Computed values

Al4CO4 (Cmc21), Ge substituting for O (site 2 of 3), 1 in 16 by LDA → computed widest gap near the Fermi level 1.088 eV, computed gap between filled and empty levels 0.032 eV
stishovite (SiO2) (P42/mnm), As substituting for Si, 1 in 8 by HSE03 (remark: doubtful: a missing or small moment may come from starting with too little spin, or none) → computed widest gap near the Fermi level 3.103 eV, computed gap between filled and empty levels 0.000 eV, net spin moment of the cell 0.000 μB, largest spin moment on one atom 0.000 μB; vs experiment: undoped SiO2 (P42/mnm): optical gap 8.75 eV (single crystal, 290 K, optical absorption threshold)
Ag2GeS3 (Cm), Rh substituting for Ge, 1 in 6 by HSE06 → computed widest gap near the Fermi level 0.622 eV, computed gap between filled and empty levels 0.000 eV; vs experiment: undoped Ag2GeS3 (Cmc21): band gap 1.98 eV (optical absorption edge)
ThTl₂Au₂Te₄ (C2/m) by HSE06 → computed widest gap near the Fermi level 0.985 eV, computed gap between filled and empty levels 0.985 eV